DFT results

| crystal | space group | system | experiment | method | remark | result |
|---|---|---|---|---|---|---|
| La10OSe14 | I4_1/acd | - | a = 15.92, c = 21.065 Å (293 K, diffraction) | r2SCANh | - | unit cell dimension a 15.992 Å; c lattice constant 21.138 Å |
| spinel Sc2ZnS4 | - | - | a = 10.483 Å (spinel) | DFT-r2SCAN | - | unit cell dimension a 10.491 Å |
| HgTlCl3 | Pnma | at the r2SCAN+rVV10 geometry | band gap 2.74 eV (single crystal, 292 K, optical absorption edge) | QSGW | - | calculated electronic band gap 5.07 eV |
| GdC2 | I4/mmm | - | formation enthalpy -101.2 kJ/mol (298 K, solid-state galvanic cell) | DFT-PBEsol | - | E_form -0.19 eV/atom |
| spinel CdCr2S4 | Fd-3m | - | a = 10.19 Å (spinel) | DFT (LDA) | - | unit cell dimension a 10.017 Å |
| calcite-type manganese carbonate | - | - | C11 224 GPa (Brillouin scattering), C12 93 GPa (Brillouin scattering), C13 76 GPa (Brillouin scattering) | revTPSS | - | isotropic modulus of rigidity 43.1 GPa; effective isotropic Young modulus Y 113 GPa; isotropic transverse contraction ratio 0.314; elastic modulus C11 200 GPa; elastic modulus C12 86.0 GPa; elastic modulus C13 67.6 GPa |
| lead germanate (Pb5Ge3O11) | P3 | - | band gap 3.2 eV (single crystal, approximate) | HSE06, corrected for spin-orbit coupling | - | calculated minimum direct energy gap 3.47 eV |
| antimony arsenide (SbAs) | R3m | - | - | RPBE | - | E_form 0.03 eV/atom |
| V2MnO4 | Fd-3m | - | - | optB88-vdW | - | E_form -2.29 eV/atom |
| phenacite-type lithium tungstate | - | - | optical gap 4.1 eV (direct-transition Tauc fit, Kubelka-Munk Tauc plot) | DFT-r2SCAN | - | calculated electronic band gap 5.62 eV |
| VCu2RbS4 | Ama2 | - | a = 7.382, b = 18.187, c = 5.413 Å (293 K, diffraction, on the paper's own axes) | B3LYP | - | unit cell dimension a 7.734 Å; lattice constant b 18.955 Å; c lattice constant 5.540 Å |
| PbO-type iron(II) selenide | - | - | - | DFT-r2SCAN | - | spin magnetic moment of Fe 3.07 Bohr magnetons |
| Au3Y | Pmmn | - | - | r2SCAN+rVV10 | - | cohesive energy per atom 4.70 eV/atom |
| dysprosium gallium garnet (Dy3Ga5O12) | Ia-3d | - | - | HSEsol | 4f levels left out | calculated minimum direct energy gap 5.37 eV |
| nickel(II) oxide (NiO) | Fm-3m | - | a = 4.177 Å (fcc) | DFT-r2SCAN | - | unit cell dimension a 4.164 Å |
| V2CAs MAX phase | - | - | a = 3.11, c = 11.3 Å (MAX phase) | PBE+D3 | - | unit cell dimension a 3.067 Å; c lattice constant 11.284 Å |